Simulation summary

Experimentally, bulk BN (hexagonal, P63/mmc) has a band gap of 5.9 eV. According to DFT-HSE06, the w-BN (11-20) surface (space group P6₃mc, #186) (slab thickness = 5.1 Å) has a calculated bandgap of 5.38 eV.
According to HSEsol, Bi₄Se₃Te₃ (space group C2/m, #12) has a calculated bandgap of 0.65 eV.
According to WC, Al₂InF₉ (space group P-3m1, #164) has a calculated bandgap of 5.03 eV.
In the lab, bulk InN (P63mc) shows a band gap of 0.67 eV. According to DFT-PBE, the InN (11-20) surface (slab thickness = 7.1 Å) has a calculated bandgap of 0.53 eV.
According to DFT-HSE06, TiSiO₄ (space group P321, #150) has a calculated bandgap of 5.33 eV.
At the HSE06@PBE level, MgTaNbO₆ (space group P-42₁m, #113) shows a calculated bandgap of 4.34 eV.
When bulk RuAl (Pm-3m) is measured, the band gap is 0 eV (metallic, no gap). At the DFT-PBEsol level, the B2 RuAl (110) surface (slab thickness = 8.5 Å) shows a calculated bandgap of 0.00 eV.
As measured, Li3Bi (Fm-3m) has a band gap of 0.7 eV (thermal gap). According to DFT-r2SCAN, Li₃Bi (space group Immm, #71) has a calculated bandgap of 0.75 eV.
At the DFT-PBEsol level, Th2CoN3 (space group Immm) shows a calculated bandgap of 0.00 eV.
According to HSE06@PBE, SnSiC₂ (space group R3m, #160) has a calculated bandgap of 1.73 eV.
According to DFT-PBE, WSTe (space group R3m, #160) has a calculated bandgap of 0.52 eV.
In the lab, bulk TaSe2 (P63/mmc) shows a band gap of 0 eV (a metal, no gap). At the rev-vdW-DF2 level, a sheet of 4Hc-TaSe2 (space group P63mc) (3 layers) shows a calculated bandgap of 0.00 eV.